DFT results

When MgCuO₂ in P3m1 is calculated with GGA-PBE, the magnetic moment per atom is 0.17 μB/atom.
When HfZrVN3 in Imm2 is calculated with TPSS, the magnetic moment per atom is 0.25 μB/atom.
When NiCoFe in P3m1 is calculated with revTPSS, the magnetic moment per atom is 1.67 μB/atom. Measurements on Fe0.3333Co0.3333Ni0.3333 (alloy, Fm-3m) find a saturation moment per atom of 1.7 μB (5 K, SQUID magnetometry).
We ran optB86b-vdW on Fe3CoPd3Ni5 in Pmm2 and found that its magnetic moment per atom is 1.20 μB/atom.